Experimentally, Cs2CrO4 (Pnma) has a quadrupole coupling of 1.23 MHz (for Cr, for ⁵³Cr, at 295 K, by nuclear magnetic resonance). Within r2SCAN meta-GGA, cesium chromate (Pnma) is found to have a Cr-site V$_{zz}$ of 0.47 ×10²¹ V/m², a Cr-site field-gradient asymmetry parameter of 0.23, a magnitude of e²qQ/h at the Cr site of 1.69 MHz and a highest-frequency Cr NQR line of 0.852 MHz.

Within r2SCAN meta-GGA, Ba2Sr4Ca (C2/m) is found to have an atomic volume of 58 A^3/atom.

RbTl$_2$InCl$_4$ (P2/m) was studied in HSE06 hybrid DFT, where its theoretical minimum direct band gap equals 2.78 eV, its theoretical band gap with SOC equals 2.63 eV and its theoretical lowest direct energy gap with spin–orbit effects equals 2.63 eV.

paralstonite barium calcium carbonate was studied in r2SCAN meta-GGA, where its Ba-site V$_{zz}$ equals 3.75 ×10²¹ V/m², its Ba-site field-gradient asymmetry parameter equals 0.14, its magnitude of e²qQ/h at the Ba site equals 21.4 MHz, its highest-frequency Ba NQR line equals 10.7 MHz, its Ca-site V$_{zz}$ equals 1.22 ×10²¹ V/m² and its Ca-site field-gradient asymmetry parameter equals 0.82.